With r2SCAN, we obtain for ScW2C3 in C2/m, monoclinic a B0 of 311 GPa. With r2SCAN, we obtain for CoZn in C222_1, orthorhombic a calculated band gap of 0.0 eV. With r2SCAN+rVV10, we obtain for In4S5 in R-3m a lowest plasma energy Ep over electric-field directions of 1.24 eV, a ratio of the second-largest to the largest principal plasma energy of 1, a total solar absorptance of a smooth, flat surface of 51 %, a luminous transmittance in daylight (10 nm film) of 87 %, a Q_LSP (−ε′/ε″) at 633 nm of 0.00 and a 633 nm reflectivity of 17 %. Calculations on TiV4C5 in R-3m (spin-orbit: if heavy) with r2SCAN with the coupling to phonons yield a γ (r2SCAN, with SOC correction if any) of 15.13 mJ/(mol K²). Calculations on In3Ga4 in Pbcm, orthorhombic with r2SCAN yield a mean atomic volume of 22 Å3/atom. With Boltzmann equation in PET-MAD, on a structure that the potential relaxed and DFT didn't, we obtain for CuPdO2 in Pmmm, orthorhombic (temperature: 300) an average lattice thermal conductivity at 300 K from the Boltzmann transport equation with a machine-learned potential of 41.34 W m-1 K-1, a phonon thermal conductivity in the direction of highest conductivity at 300 K from Boltzmann transport calculations with an ML potential of 58.06 W m-1 K-1, a MLIP-BTE phonon thermal conductivity at 300 K, minimised over all directions of 31.48 W m-1 K-1, a ratio of κL along the most conductive direction to that along the least conductive at 300 K (Boltzmann transport, ML interatomic potential) of 1.84, an average lattice thermal conductivity without isotope scattering at 300 K from the Boltzmann transport equation with a machine-learned interatomic potential of 43.91 W m-1 K-1 and an average fractional linewidth Γ/ω at T = 300 K from the phonon BTE with an ML potential of 0.86 %. Calculations on SrCu2O4 in Ibam, orthorhombic with r2SCAN+U yield a formation energy of -1.4 eV/atom. Calculations on BeSiO3 in Cc (temperature: 300, grain: 20) with HSE06 yield a phonon thermal conductivity along c at 300 K from Boltzmann transport calculations with the HSE06 hybrid functional of 28.79 W m-1 K-1. With r2SCAN+rVV10, we obtain for P2S3 (diphosphorus trisulfide) in Pnn2, orthorhombic a formation energy of -0.2 eV/atom. In experiments on P2S3 (phase not stated), the formation enthalpy is -19.2 kcal/mol, or -0.167 eV/atom (298 K). With r2SCAN+rVV10, we obtain for LiGaSi2SeS in P-3m1 a G of 27 GPa and an elastic modulus (E) of 68 GPa. With rev-vdW-DF2, we obtain for PbBiAuS3 in R3m a mean atomic volume of 28 Å3/atom. Calculations on Y2VO5 in C2/c, monoclinic with r2SCAN+U yield a B0 of 96 GPa. With Boltzmann equation in r2SCAN, we obtain for VO(PO4) (vanadium oxyphosphate) in C2, monoclinic (temperature: 300) an average κL at 300 K (BTE, r2SCAN) of 5.25 W m-1 K-1, a worst-direction phonon thermal conductivity kph at 300 K (Boltzmann transport, r2SCAN) of 2.49 W m-1 K-1, a ratio of maximum to minimum directional lattice thermal conductivity at 300 K from the Boltzmann transport equation with the r2SCAN functional of 2.94, an average phonon linewidth-to-frequency ratio at 300 K from the Boltzmann transport equation with r2SCAN of 1.65 % and a relative coherence contribution to the lattice thermal conductivity at 300 K (BTE, r2SCAN) of 9.77 %. Calculations on NaSrBr3 in R3c, rhombohedral with r2SCAN yield a net spin moment of 0.0 Bohr magnetons per atom. With r2SCAN, we obtain for the (101) surface of FeCo2Si6 in I4/mmm, tetragonal a surface energy of 1.8 J m⁻². Calculations on marcasite iron ditelluride in Pnnm, orthorhombic with HSE06 yield a calculated band gap of 1.1 eV. When it is measured, the band gap is 0.35 eV (electrical transport). With r2SCAN+rVV10, we obtain for zinc blende aluminum nitride a net spin moment of 0.0 Bohr magnetons per atom. With isotropic Eliashberg theory in r2SCAN, we obtain for BeB2 (beryllium diboride) in P6_3mc, hexagonal a superconducting transition temperature from isotropic Eliashberg theory of 1.0 K. Calculations on the (001) surface of InSbTe in Pnma, orthorhombic with r2SCAN+rVV10 yield an ionization energy of 5.2 eV. Calculations on the (10-12) surface of Mg2ZrS3 in P-3m1 with r2SCAN+rVV10 yield a WF of 2.9 eV. Calculations on the (001) surface of KAl2GeAs in Pnma, orthorhombic with r2SCAN+rVV10 yield a surface energy of 0.5 J m⁻². Calculations on ZrN (zirconium mononitride) in R-3m, rhombohedral with r2SCAN yield a crystallographic density Dx of 7.24 g/cm³, an energy relative to competing phases of 33 meV/atom, a cohesive energy Ec of 7.16 eV/atom and a total DOS at the Fermi energy of 0.34 per eV per atom. In experiments on ZrN (NaCl type, Fm-3m), the cohesive energy is 7.52 eV per atom. In experiments on ZrN (cubic, Fm-3m), the density is 7.32 g/cm³ (293 K). With r2SCAN, we obtain for Ba7Cl2F12 in P-6, hexagonal a net spin moment of 0.0 Bohr magnetons per atom. With r2SCAN+U with independent particles and r2SCAN+U's gap, at 589 nm, we obtain for α-iron(III) oxide in R-3c, rhombohedral a birefringence at 589 nm (if below the direct band gap) of 0.255 and an index of refraction at λ = 589 nm (if hν is below the direct bandgap) of 2.87.